DFT-r2SCAN gives Bi2Ca (Cmcm) an atomic volume of 31.3 Å³/atom. Experimentally, it has a volume of 30.82 Å³/atom (diffraction).
PET-OMat-S+D3(BJ) (machine-learned potential) predicts that Cd3ZnS4 (P-43m) has an atomic volume of 23.6 Å³/atom.